We ran PW91 on the (11-20) surface of WC-type NbN (P-6m2) (4.4 Å film) and found that its WF is 3.86 eV. As measured, NbN (phase not stated) has a work function of 3.92 eV.
We ran PW91 on a (100)-oriented surface of SbVTe$_4$ (Pmn2$_1$, no. 31) (7.2 Å thick film) and found that its WF is 4.68 eV.
When a (10$\bar{1}$1)-oriented surface of α-Zr (P6$_3$/mmc, no. 194) (14.8 Å thick film) is calculated with PBE, the WF is 3.85 eV. In experiments on Zr (P63/mmc), the work function is 4.05 eV (photoelectric measurement).
When a (11-20) film of Ag (ca. 7 Å thick, outermost silver exchanged for gold) is calculated with PBEsol (remark: doubtful), the WF is 4.99 eV.
When the (001) surface of VF2 (P42/mnm) (8.1 Å film) is calculated with PBEsol, the WF is 2.45 eV.
We ran LDA on a (110)-oriented surface of TaMn$_2$Al (Fm$\bar{3}$m, no. 225) (8.4 Å thick film) and found that its WF is 4.62 eV.
We ran PBEsol on a (001)-oriented surface of Ti$_3$CN$_2$ (Immm, no. 71) (4.5 Å thick film) and found that its WF is 3.21 eV.
When a sheet of YCl (R$\bar{3}$m, no. 166) (2-layer slab) is calculated with vdW-DF-C09, the WF is 4.70 eV.
We ran LDA on a (11$\bar{2}$0)-oriented surface of Nb$_2$CO (P$\bar{6}$m2, no. 187) (7.5 Å thick film) and found that its WF is 3.93 eV.
When a (010) film of CoFe (roughly 10 Å in thickness, corresponding to a {110} face of the cubic parent) is calculated with optB88-vdW, the WF is 5.18 eV.
When a sheet of ordered TiSTe$_{0.25}$Se$_{0.75}$ (P3m1, no. 156) (1 layer thick) is calculated with r2SCAN+D3(BJ)-ATM+SOC, the WF is 5.44 eV.
We ran PBEsol on a (10$\bar{1}$0)-oriented surface of L11 NiCu (5.0 Å thick film) and found that its WF is 4.87 eV.
When a (100)-oriented surface of ordered CrAs$_{0.5}$Sb$_{0.5}$ (Pmn2$_1$, no. 31) (3.6 Å thick film) is calculated with LDA, the WF is 5.00 eV.
We ran rSCAN on a sheet of TaTe$_2$ (P6$_3$/mmc, no. 194) (5-layer slab) and found that its WF is 5.17 eV.
We ran PBE on the (001) surface of epsilon-Ti2N (P42/mnm) (7.5 Å film) and found that its WF is 3.18 eV.
We ran PBE on a (11$\bar{2}$0)-oriented surface of Ni$_2$AsBi (P$\bar{6}$m2, no. 187) (3.8 Å thick film) and found that its WF is 4.15 eV.